Calculated properties

* dolomite CaMg(CO3)2: RPBE, Reuss's bound, as under hydrostatic pressure compression modulus 74 GPa; vs expt.: bulk modulus = 94.8 GPa (Voigt-Reuss-Hill average of ultrasonic constants)